Simulation summary

When Mg₃Au₂In₃Ge (No. 8) is calculated with MACE-MPA-0 (machine-learned potential), the average volume per atom is 22.3 Å^3/atom.
When ordered SnS₁.₅Te₀.₅ (No. 6) is calculated with r2SCAN+D3(BJ), the a is 6.533 Å, the lattice constant b is 3.753 Å and the lattice parameter c is 12.57 Å.
When a (010)-oriented surface of Rh₅Cu (No. 12) (5.6 Å film) is calculated with WC (remark: doubtful: it includes the strain energy of another functional's geometry), the surface energy γ is 2.72 J m-2.
When a (010)-oriented surface of HfW₂RuO₈ (No. 35) (10.3 Å film) is calculated with GGA-PBEsol, the surface energy γ is 1.16 J m-2.
We ran BLYP on a (11-20)-oriented surface of SrPdP (No. 194) (8.2 Å film) and found that its electronic DOS in a window of about ±0.2 eV centered on the Fermi energy is 0.712 states/eV per atom.
When Cu2NiPd4 (C2/m) is calculated with EAM (force field), the aggregate shear-wave velocity V_S is 1.973 km/s and the Θ_D (elastic) is 277.8 K.
In the lab, bulk TlBr (Pm-3m) shows a band gap of 2.68 eV. When a (10-10)-oriented surface of thallium monobromide (No. 194) (11.6 Å film) is calculated with r²SCAN, the theoretical bandgap energy is 2.73 eV.
When the point defect V_F[0] (site 2 of 3) in PdF₅ (No. 15) (36-atom cell) is calculated with rVV10, the electronic DOS in a window of about ±0.4 eV centered on the Fermi energy is 0.929 states/eV per atom.
We ran GGA-PBEsol on NbMo (No. 221) and found that its B_0 is 232 GPa.
When the point defect Se_S (site 3 of 5) in MgPb₂Sn₂S₅ (No. 160) (1 in 15) is calculated with HSE, the theoretical widest band gap in the vicinity of the Fermi level is 0.331 eV and the theoretical gap between the highest occupied and lowest unoccupied levels is 0.331 eV.
We ran GGA-PBEsol on a (010)-oriented surface of NbRuP (No. 62) (3.7 Å film) and found that its electronic DOS in a window of about ±0.2 eV centered on the Fermi energy is 0.945 states/eV per atom.
We ran GGA-PBEsol on Sr₁₀Bi₄O₃ (No. 139) and found that its electronic DOS in a window of about ±0.4 eV centered on the Fermi energy is 0.468 states/eV per atom.
When Ta₄CrW₃N₄ (No. 107) is calculated with r²SCAN, the theoretical bandgap energy is 0.00 eV.
When La₂WMoC₃ (No. 8) is calculated with BEEF-vdW (remark: doubtful: it includes the strain energy of another functional's geometry), the enthalpy of formation is -0.23 eV/atom.
When Sc₂TiNbGe₂ (No. 115) is calculated with r2SCAN+SOC, the electronic DOS in a window of about ±0.2 eV centered on the Fermi energy is 0.725 states/eV per atom.
When Se substituting for As (4-fold site) in Ba3PAs (Cmmm) (1 in 6) is calculated with GGA-PBEsol, the theoretical widest band gap in the vicinity of the Fermi level is 0.220 eV.
When the (101) surface of Sr2La4Sn3O2 (I4/mmm) (14.5 Å film) is calculated with HSE, the E_vac − E_F is 2.55 eV.
We ran HSE on the point defect Co_Zn in Ca₃ZnMnO₆ (No. 167) (1 in 4) (remark: not the ground state) and found that its theoretical gap between the highest occupied and lowest unoccupied levels is 3.430 eV, its net magnetic moment of the simulation cell (spin only) is 15 μB and its maximum site-projected spin moment is 2.920 μB.
We ran r2SCAN+D3(BJ) on IrSnS₄ (No. 12) and found that its average volume per atom is 20.3 Å^3/atom.
We ran HSE on a (110)-oriented surface of CaIr₂Sn₂ (No. 129) (6.5 Å film) and found that its E_vac − E_F is 3.81 eV.
When the point defect V_Cs[0] (site 1 of 2) in Cs₂BaThS₄ (No. 10) (32-atom cell, from the pure elements) is calculated with mBEEF (remark: doubtful: it includes the strain energy of another functional's geometry), the formation energy is 3.25 eV.
We ran GGA-PBEsol on Al₅Sb₃Se₃ (No. 25) and found that its enthalpy of formation is -0.38 eV/atom.
We ran HSE on the point defect Pd_Pt in Zr₃Pt₂AuAl₃ (No. 157) (1 in 6) and found that its electronic DOS in a window of about ±0.4 eV centered on the Fermi energy is 0.391 states/eV per atom.
We ran GGA-PBEsol on GaAl₂AsSb₂ (No. 119) and found that its stiffness matrix element C13 is 43.29 GPa, its stiffness matrix element C33 is 85.82 GPa, its stiffness matrix element C44 is 41.25 GPa, its Poisson's ratio (Voigt–Reuss–Hill average) is 0.264, its theoretical Vickers hardness (H_v, empirical model) is 4.928 GPa and its longitudinal acoustic velocity (polycrystalline average) is 4.719 km/s.
We ran r²SCAN on a (100)-oriented surface of HfNi₂Si₂ (No. 139) (3.7 Å film) and found that its theoretical bandgap energy is 0.00 eV.
We ran GGA-PBEsol on a sheet of Nb₂RhS₆ and found that its E_vac − E_F is 5.92 eV.
When Co₃Ni₂Si₁₀ (No. 139) is calculated with r²SCAN, the a is 3.765 Å and the lattice parameter c is 26.70 Å.
When Cs2RhF4Cl2 (I4/mmm) is calculated with MS1, the maximum site-projected spin moment is 0.757 μB.
We ran MS0 on O substituting for N (site 3 of 4) in In3N2P (P1) (1 in 8) and found that its theoretical gap between the highest occupied and lowest unoccupied levels is 0.000 eV.
We ran r2SCAN+rVV10 on the (100) surface of Rh2Si (Pnma) (10.7 Å film) and found that its electronic DOS in a window of about ±0.2 eV centered on the Fermi energy is 0.739 states/eV per atom.
We ran r²SCAN on the point defect Co_V in vanadium(II) selenide (No. 63) (1 in 16) and found that its a is 3.829 Å, its lattice constant b is 6.403 Å, its lattice parameter c is 5.989 Å, its average distance from the dopant site to its 6 nearest neighbors is 2.621 Å and its lattice volume change on a per-atom basis is -0.513 %.
When ordered WSe₁.₅Te₀.₅ (No. 10) is calculated with DFT-LDA, the m_e* is 0.49 m_e.